NaZr2(AsO4)3 (R-3c): theory against experiment

Volume. Calculations give 15.67 Å³/atom with r²SCAN. In the lab it is 15.52 Å³/atom (diffraction).